Simulation summary

| Compound | Symmetry | Case | experiment | Method | Remark | Result |
|---|---|---|---|---|---|---|
| BaZn2GeSi | I4mm | neutral germanium vacancy defect, supercell size: 25 atoms, reference: pure elements | - | hybrid DFT (HSE06) | doubtful: it includes the strain energy of another functional's geometry | defect formation energy 1.74 eV |
| ordered SrAuP0.5As0.5 | P-6m2 | - | - | DFT-PBEsol | - | bulk modulus K 68 GPa |
| (11-20)-oriented Ga2AlB2As5 surface | R3m | 3.7 Å thick film | - | DFT-PBEsol | doubtful: this method may have relaxed the cell to another structure than the given one | electron affinity (EA) 4.49 eV |
| skutterudite CeRu4P12 | - | neutral phosphorus vacancy defect, supercell size: 34 atoms | - | DFT-PBEsol | doubtful | total spin magnetic moment of the cell 0.410 μ_B; maximum spin magnetic moment on a single atom 0.232 μ_B |
| hafnium titanium molybdenum silicide Hf2Ti3MoSi4 | Pm | - | - | PET-OMat-S (machine-learned potential) | - | volume per atom 16.1 Å³ per atom |
| lanthanum iron aluminum oxide La2FeAlO6 | C2/m | germanium-for-aluminum substitution, on 1 of 4 sublattice sites | - | DFT (r2SCAN) | not the ground state | total spin magnetic moment of the cell 19 μ_B; maximum spin magnetic moment on a single atom 3.955 μ_B |
| YNi2Zn4 intermetallic | - | (100)-oriented slab, thickness t ≈ 10 Å (ordered-cell indices) | - | DFT-PBEsol | - | vacuum work function 4.11 eV |
| titanium ruthenium antimonide Ti2Ru3Sb2 | R3m | (11-20) facet, 10.9 Å thick film | - | SevenNet-0 (machine-learned potential) | - | E_surf 1.00 J m-2 |
| Co3PtAl4 intermetallic | P4/mmm | silicon-for-aluminum substitution, on 1 of 16 sublattice sites | - | hybrid DFT (HSE06) | - | electronic DOS in a window of about ±0.4 eV centered on the Fermi energy 0.229 states/eV per atom |
| AuBiO2 | C2/m | neutral Bi vacancy, 32-atom cell | - | hybrid DFT (HSE06) | - | calculated widest DOS gap near the Fermi level EF 1.449 eV; calculated energy separation between the highest filled and lowest empty states 0.000 eV |
| Ti6Rh7Al16 intermetallic | Fm-3m | zirconium-for-titanium substitution, on 1 of 6 sublattice sites | - | SevenNet-0 (machine-learned potential) | - | substitution energy E_sub -0.27 eV |
| ordered Zr0.5Ti0.5MoSi2 | Pmm2 | tantalum-for-zirconium substitution, on 1 of 4 sublattice sites | - | BEEF-vdW | - | substitution energy E_sub 0.11 eV |
| chalcopyrite CuInTe2 | - | - | band gap 1.0 eV | hybrid DFT (HSE06) | - | calculated widest DOS gap near the Fermi level EF 0.982 eV; calculated energy separation between the highest filled and lowest empty states 0.982 eV |
| (100)-oriented CaMnOS surface | Cmc2_1 | 9.4 Å thick film | - | DFT-PBEsol | not the ground state | E_surf 0.88 J m-2 |
| Sc2Co2Zn intermetallic | Immm | (100) facet, 11.8 Å thick film | - | MGGAC | - | vacuum work function 3.88 eV |
| InAsS4 | I-4 | - | - | DFT (r2SCAN) | - | calculated widest DOS gap near the Fermi level EF 2.273 eV; calculated energy separation between the highest filled and lowest empty states 2.273 eV |